Simulation summary

When cubic Al2Hf [Fd-3m, #227] is calculated with r²SCAN, the mean atomic volume is 17.1 A^3/atom.
We ran r2SCAN+D3(BJ) on 2H delafossite copper gallium oxide and found that its mean atomic volume is 10.8 A^3/atom. In experiments on CuGaO2 (R-3m), the volume is 11.32 Å³/atom (diffraction).
When wolframite-type indium vanadate [P2/c, #13] is calculated with PET-MAD-S 1.6 (machine-learned potential), the mean atomic volume is 11.0 A^3/atom. When InVO4 (Cmcm) is measured, the volume is 13.53 Å³/atom (diffraction).
We ran PET-MAD-S 1.6 (machine-learned potential) on monoclinic AgY2KO4 [C2/m, #12] and found that its mean atomic volume is 15.1 A^3/atom.
When CuPt-type In0.5Ga0.5As is calculated with GGA-PBE, the mean atomic volume is 26.8 A^3/atom.
When Zn2STe [P3m1] (at 1.5 GPa) is calculated with PET-OMat-S (machine-learned potential), the mean atomic volume is 24.1 A^3/atom.
We ran r²SCAN on monoclinic NbTa3CN3 [Cm, #8] and found that its mean atomic volume is 13.3 A^3/atom.
We ran PBE+U on orthorhombic Zn3Eu2Ge [Pmc2_1, #26] and found that its mean atomic volume is 23.0 A^3/atom.